DFT results

optB88-vdW run on ScRhIn₅ [P4/mmm], neutral interstitial hydrogen, 28-atom supercell, referenced to the pure elements (remark: doubtful: it includes the strain energy of another functional's geometry) finished: formation enthalpy = 0.7 eV
HSE06 run on AlZrTaO₆ [P4₂nm], (100) surface plane, 7.0 Å thin film finished: nearest-neighbor distance averaged over all atoms = 1.887 Å, film thickness measured between the outermost atomic centers = 6.812 Å, shortest interatomic distance d_min = 1.800 Å
PBEsol run on Nb₂CoRuAl [C2/c] finished: mean atomic volume = 15 Å³/atom
HSE06 run on Rb₂CrCl₄ [I4/mmm], (100) surface plane, 5.0 Å thin film finished: largest local spin magnetic moment μ_spin = 3.597 μB
HSE06 run on TaNb₅ [F4̄3m] finished: v_L (polycrystal) = 5.199 km/s, S-wave velocity of the polycrystalline material = 2.333 km/s, Debye temperature from elastic constants = 296.5 K
PET-OMat-S (machine-learned potential) run on USbTe [P4/nmm], Hf substituting for U, 1 in 8 finished: substitution energy = 0.2 eV
HSE06 run on SnSTe [C2] finished: computed largest gap near E_F = 1.927 eV, computed E_LUMO − E_HOMO = 1.927 eV
GAM run on Sc5Rh6Ga [Immm] (remark: doubtful: it includes the strain energy of another functional's geometry) finished: formation energy = -0.9 eV per atom
TM run on Mg₄Pt₂Ag [R3̄m], neutral interstitial hydrogen, simulation box of 28 atoms finished: DOS near E_F (about ±0.4 eV) = 0.333 states/eV per atom
PBEsol run on Co₄NiCu₂ [R3̄m], (112̄0) surface plane, 6.2 Å thin film finished: E_vac − E_F = 4.6 eV
PBEsol run on BaPtP₂ [P2/m], substitutional copper impurity at the platinum site, 1 in every 8 substituted finished: substitution energy = 1.7 eV
LDA run on MoO₃-II finished: computed largest gap near E_F = 1.968 eV, computed E_LUMO − E_HOMO = 1.968 eV; vs measured: MoO3 (Pnma): band gap 2.8 eV (powder, diffuse reflectance)